Computed values

ordered SrIn$_{0.5}$Ga$_{0.5}$ in P4/mmm was studied in DFT-r2SCAN, where its K$_0$ equals 28 GPa.

Within DFT-r2SCAN, HfVGa in Imma is found to have a K$_0$ of 123 GPa.

Sr$_2$NiPdGa$_4$ in Amm2 was studied in DFT-r2SCAN, where its K$_0$ equals 61 GPa.

ZnMnCr$_4$Se$_8$ in F$\bar{4}$3m was studied in DFT-r2SCAN, where its K$_0$ equals 76 GPa.

NaErS$_2$ in R$\bar{3}$m was studied in DFT-r2SCAN, where its K$_0$ equals 52 GPa.

Within DFT-r2SCAN, Sr$_4$MgSi$_2$N$_6$ in Fddd is found to have a K$_0$ of 94 GPa.

Zr3CoNiPdAl3 in P-6 was studied in DFT-r2SCAN, where its K$_0$ equals 145 GPa.

ScHf2Zr4Ti in P4/mmm was studied in DFT-r2SCAN, where its K$_0$ equals 90 GPa.

Within DFT-r2SCAN, SrLa$_2$Ga$_4$ in Immm is found to have a K$_0$ of 50 GPa.

Within DFT-r2SCAN, lutetium pyrogermanate in C2/m is found to have a K$_0$ of 142 GPa.

rock-salt thulium phosphide was studied in DFT-r2SCAN, where its K$_0$ equals 96 GPa.

HoPd3S4 in Pm-3n was studied in DFT-r2SCAN, where its K$_0$ equals 118 GPa.

Within DFT-r2SCAN, Ti$_4$AuC$_2$ in Cmcm is found to have a K$_0$ of 191 GPa.

Within DFT-r2SCAN, BiGa2IrO8 in Cmmm is found to have a K$_0$ of 202 GPa.

In experiments on CaMg2Bi2 (P-3m1), the bulk modulus is 37 GPa (synchrotron XRD in a diamond anvil cell). Within r²SCAN+rVV10, CaMg$_2$Bi$_2$ in P$\bar{3}$m1 is found to have a K$_0$ of 40 GPa.

Within r²SCAN+rVV10, Cu$_2$Sb$_2$Se$_5$ in C2/m is found to have a K$_0$ of 34 GPa.

ZrPt$_5$Si in P4/mmm was studied in DFT-r2SCAN, where its K$_0$ equals 236 GPa.

Within r²SCAN+rVV10, La$_6$Au$_2$ON in P2$_1$/c is found to have a K$_0$ of 74 GPa.

Measurements on NbO2F (Pm-3m) find a bulk modulus of 24.8 GPa. NbO2F in Cc was studied in DFT-r2SCAN, where its K$_0$ equals 23 GPa.

Within DFT-r2SCAN, SrNb$_4$O$_8$ in Cm is found to have a K$_0$ of 167 GPa.

Within DFT-r2SCAN, Sc2Mg2PtAuZn2 in P-4m2 is found to have a K$_0$ of 97 GPa.

Within r²SCAN+rVV10, ScSe5 in Cmcm is found to have a K$_0$ of 29 GPa.

Within DFT-r2SCAN, Ag3Hf2F14 in P-1 is found to have a K$_0$ of 38 GPa.

Within DFT-r2SCAN, Cr$_3$B$_4$ in Immm is found to have a K$_0$ of 215 GPa.

ordered Cd$_{0.5}$Zn$_{0.5}$O in Cm was studied in DFT-r2SCAN, where its K$_0$ equals 133 GPa.

BaIn$_2$Si$_3$O$_{10}$ in P2$_1$/m was studied in DFT-r2SCAN, where its K$_0$ equals 120 GPa.

Within DFT-r2SCAN, BaZn$_3$(BO$_3$)$_2$F$_2$ in P$\bar{3}$ is found to have a K$_0$ of 94 GPa.

BaMg$_2$Pd in Cmcm was studied in DFT-r2SCAN, where its K$_0$ equals 33 GPa.

Within r²SCAN+rVV10, CaLaAsS in R3m is found to have a K$_0$ of 62 GPa.

Within r²SCAN+rVV10, CaLa$_3$Te$_4$ in Cmmm is found to have a K$_0$ of 56 GPa.

LaNb(PO$_4$)$_2$(SO$_4$) in Cc was studied in DFT-r2SCAN, where its K$_0$ equals 62 GPa.

Within r²SCAN+U, Mn7F16 in R-3 is found to have a K$_0$ of 70 GPa.